Compound, Symmetry, Case, observed, Method, Average volume per atom [Å³ per atom]
copper zinc silicon selenide (Cu2ZnSiSe4), Pmn21, (010) in-plane biaxial strain of +1%, -, r²SCAN, 21
Cr5Ga2Ti, P-4m2, +1.5% uniaxial strain parallel to [100], -, PET-OMat-S (machine-learned potential), 13
Ba6MoO12W, R-3, (10-10) in-plane biaxial strain of +2%, -, GGA-PBEsol, 18
AgVO3, R-3, -, AgVO3 (C2/c): volume 14.08 Å³/atom (diffraction), HSE, 12
Co4Sc3V, R-3m, -, -, GGA-PBEsol, 14
Ba2OTe, P4/nmm, (001) in-plane biaxial strain of -2%, "unstrained Ba2OTe (P4/nmm): volume 31.49 Å³/atom (200 K, diffraction)", GAM, 33
ReNiSn, F-43m, -, -, GGA-PBEsol, 17
D019 Co3W, P63/mmc, (0001) in-plane biaxial strain of +2.4%, unstrained Co3W (P63/mmc): volume 11.69 Å³/atom (diffraction), GGA-PBEsol, 12
Ca2GaO6Ta, I4/m, -, -, SevenNet-l3i5 (machine-learned potential), 12
Ir3Te4, R-3m, (11-20) in-plane biaxial strain of +0.8%, -, GGA-PBEsol, 23
CuSc6SeTe, P-62c, -, -, PET-OMat-S (machine-learned potential), 21
Ir2MgMo, P4/mmm, -, -, r²SCAN, 15
TlAuSe, P4/nmm, -, -, rev-vdW-DF2, 25
V9S8, P1, -, -, PET-OMat-S (machine-learned potential), 15
Cr2HfN5Ti2, R3m, (10-10) in-plane biaxial strain of -2.4%, -, SevenNet-0 (machine-learned potential), 10
CoSbTa5V, Pmm2, -, -, GGA-PBEsol, 17
Ag2CuSn2, C2/m, -, -, PET-OMat-S (machine-learned potential), 20
carbon tetrafluoride phase II, -, -, volume 13.28 Å³/atom (diffraction), r²SCAN+D3(BJ), 13
Cd3Hg2S5, Imm2, (001) in-plane biaxial strain of -0.75%, -, Stillinger-Weber (force field), 25
BaIrSn, P4/nmm, -, -, r²SCAN, 29
As2Ga2InN, Imm2, -, -, MACE-MPA-0 (machine-learned potential), 21
Ba2BiTaO6, C2/m, -1.5% uniaxial strain along [010], -, HSE, 16
GeS10Sb6, R-3m, (0001) in-plane biaxial strain of +1.5%, -, r²SCAN+rVV10, 24
Ag2AsBiSe4, Imma, -, -, SevenNet-l3i5 (machine-learned potential), 24
S4SeSn4Te3, P3m1, (0001) in-plane biaxial strain of -1%, -, rev-vdW-DF2, 26
CuScSeTe, R3m, -, -, MACE-MPA-0 (machine-learned potential), 27
Nb2PdS4, C2/m, -, -, HISS, 18
LaNiNb2O7I, P4/mmm, -, -, MACE-MPA-0 (machine-learned potential), 16
CrNbO3, R-3c, -, -, r²SCAN, 12
AlNaSe4Zn2, I-42m, -, -, GGA-PBEsol, 24
BiNaSTe, R3m, -, -, GGA-PBEsol, 28
Fr4MgP2, R-3m, -, -, r²SCAN, 48